DFT results

wurtzite GaN, B–N defect pair (B_{Ga}–N_{i}), most stable geometry for each charge state / HSE06 (remark: not checked against measurements) / E(+1/0) - E_VBM 1.44 eV / pressure coefficient of the energy separation from the VBM up to the (+1/0) level -9 meV/GPa / d[EC − ε(+1/0)]/dP 47 meV/GPa
trigonal SrGe2 / RPBE / a-axis lattice constant 4.213 Å / unit-cell edge length c 5.265 Å; vs expt.: a = 4.104, c = 5.165 Å (diffraction)